Calculations on a (10-10) film of Sr5Mg (about 12 Å thick ({11-20} on the underlying hexagonal axes), with Cd for the outermost Sr) with DFT-LDA (remark: doubtful) yield an average DOS within approximately ±0.2 eV of the Fermi level of 0.861 states/eV per atom.

With HSE06 hybrid DFT, we obtain for Ba3Ge4 [Immm] an average DOS within approximately ±0.2 eV of the Fermi level of 0.411 states/eV per atom.

In experiments on MgZn3O4 (alloy, P63mc), the band gap is 3.83 eV (film, optical absorption). Calculations on orthorhombic MgZn3O4 [Cmcm] with optPBE-vdW yield a computed largest energy gap near the Fermi level of 1.575 eV and a computed ε(lowest unoccupied) − ε(highest occupied) of 1.575 eV.

Calculations on a substitutional lutetium impurity at the molybdenum site (site 1 of 2) in hexagonal MoN [P6_3/mmc] (25% Lu doping) with r2SCAN meta-GGA yield a length of lattice vector a of 2.900 Å, a c of 11.64 Å, an average nearest-neighbor distance at the 6-coordinate dopant site of 2.381 Å and a relative variation of the volume per atom of 6.123 %.

With r2SCAN meta-GGA, we obtain for a neutral aluminum-on-niobium antisite (site 2 of 5) in orthorhombic Nb12Al3Sn [Pmmm] (32-atom simulation cell) an average DOS within approximately ±0.4 eV of the Fermi level of 0.975 states/eV per atom.

Calculations on BaMgBiH [P3m1] with DFT-LDA (remark: doubtful: it includes the strain energy of another functional's geometry) yield a heat of formation of -0.73 eV/atom.

Calculations on cubic Mo3Ru [Pm-3n] with r2SCAN meta-GGA yield a length of lattice vector a of 4.957 Å.

With MVS, we obtain for a substitutional gallium impurity at the zinc site in rhombohedral La2ZnCrO6 [R-3] (substitution level 1/4) a net magnetic moment of the simulation cell (spin only) of 9.004 Bohr magnetons and a highest spin magnetic moment among all atomic sites of 2.533 Bohr magnetons.